Rh2CdHg3 (Cmmm), [010] axis strained uniaxially by -3% by HSE06 hybrid DFT → theoretical band gap Eg 0.0 eV
Ba2GeSe4 (P21/m) by DD-r2SCANH → theoretical band gap Eg 3.0 eV
1T-HfS2 (P-3m1) by HSE06+D3(BJ) → theoretical band gap Eg 1.9 eV [measured: band gap 1.99 eV (1T, CdI2-type, 300 K, optical absorption)]
2H-BaNiO3 by HISS → theoretical band gap Eg 3.8 eV
Ca2LuS3 (P-3m1) by HSE06 hybrid DFT → theoretical band gap Eg 0.0 eV
Al2BP3 (P3m1) by HSE06 hybrid DFT → theoretical band gap Eg 1.8 eV
NbBTe (R-3m) by r2SCAN+D3(BJ)-ATM → theoretical band gap Eg 0.0 eV
MgNi2Zn3 (P6/mmm) by r2SCAN meta-GGA → theoretical band gap Eg 0.0 eV
Mg2PtO4 (Imma) by HSE06 hybrid DFT → theoretical band gap Eg 2.9 eV
CuNb2Sb3 (P-4m2), [001] axis strained uniaxially by -1.5% by HSE06 hybrid DFT → theoretical band gap Eg 0.0 eV
YTeBr (Pmmn), (001) biaxial strain, ε = -1% by evGW0@PBEsol → theoretical band gap Eg 2.4 eV
Hf2InC MAX phase by HISS → theoretical band gap Eg 0.0 eV [measured: band gap 0 eV (211 MAX phase, a metal, no gap)]